Computed values

VOBr (Pmmn), sheet, 1 layer by PBE+D3(BJ) → DOS near E$_{F}$ (about ±0.2 eV) 0.776 states/eV per atom, spin polarization ratio near the Fermi energy 100 %, largest local magnetic moment (spin contribution) 1.498 μ_B
PtSeTe (P3m1), sheet, 1L by r²SCAN+D3(BJ)-ATM (remark: doubtful) → electron affinity χ 3.85 eV
Ru$_{4}$PdNi$_{3}$Si$_{4}$ (Pm), neutral ruthenium vacancy (site 1 of 4), 24 atoms per supercell, pure elements as reference by DFT (PBEsol) → E$_{f}$ 1.22 eV
AlBAsSb (R3m), neutral hydrogen in an interstitial position, supercell of 28 atoms by DFT (PBE) → largest displacement magnitude among host-lattice atoms 0.651 angstrom
KAgO (I4/mmm) by DFT (PBEsol) → V/N 21.6 Å³/atom; vs measured: volume = 22.40 Å³/atom (diffraction)
Na$_{12}$Au$_{2}$CuAgO$_{8}$ (Amm2) by WC → average electron effective mass 0.94 m0
cubic diamond (C), (111)-oriented surface, 6.2 Å thick hydrogen-passivated film by DFT (PBE) → IP 3.83 eV
HfSn$_{3}$S$_{2}$Se$_{6}$ (P3m1), iodine-for-selenium substitution (site 3 of 6), substitution level 1/18 by PBE+D3(BJ) → substitutional energy 0.14 eV
SrC$_{2}$N$_{2}$S$_{2}$ (C2/c), yttrium-for-strontium substitution, substitution level 1/4 by DFT (PBE) → computed largest gap near E$_{F}$ 3.035 eV, computed HOMO-LUMO gap 0.000 eV
ordered In$_{0.5}$Ga$_{0.5}$O (P3m1), sheet, 1L by PBE+D3(BJ) → E$_{f}$ -1.29 eV/atom
PbSnO$_{2}$ (P4/nmm), sheet, thickness of 3 layers by rev-vdW-DF2 (remark: doubtful) → IP 3.71 eV
BaMg$_{4}$Si$_{3}$ (P4/mmm) by vdW-DF → DOS near E$_{F}$ (about ±0.4 eV) 0.145 states/eV per atom
Nb$_{3}$N$_{5}$ (001) surface (Cmcm), slab thickness = 15.5 Å by PET-OMAD-S (machine-learned potential) → surface formation energy 1.63 J/m²
TiNbO$_{4}$ (Cmmm) by DFT (PBEsol) → DOS near E$_{F}$ (about ±0.2 eV) 0.569 states/eV per atom
ordered K$_{0.5}$Na$_{0.5}$H, (110) film, slab thickness ca. 10 Å, Miller indices {100} referred to the underlying cubic lattice by DFT (PBE) → IP 3.65 eV
CoNiGeSi (P2$_{1}$) by DFT (PBE) → DOS near E$_{F}$ (about ±0.2 eV) 0.471 states/eV per atom